DFT results

Crystal & Space group & System & Theory & Result & experiment \\
\hline
Sn2Se3 & Pnma & (001) surface, 7.1 Å film & MS1 & ionization potential 5.57 eV & - \\
cubic HfPdPtSc & F-43m, cubic & neutral Pt vacancy (V_Pt), 32-atom cell & optB86b-vdW & D(E) averaged from about 0.4 eV below to about 0.4 eV above E_F 0.890 states/eV per atom & - \\
monoclinic AlNbO4 & C2/m & - & r2SCAN meta-GGA & cell length a 12.13 angstrom; unit-cell parameter b 3.764 angstrom; c 6.481 angstrom; calculated density 4.334 g/cm3; mean distance to the closest neighbouring atom 1.858 angstrom; conventional-cell β 107.8 degrees & a = 12.156, b = 3.735, c = 6.489 Å (X-ray powder diffraction, on the paper's own axes) \\
hexagonal Hf6PtSe2(10-10) surface & P-62m, hexagonal & 6.4 Å film & r2SCAN meta-GGA & work function 3.81 eV & - \\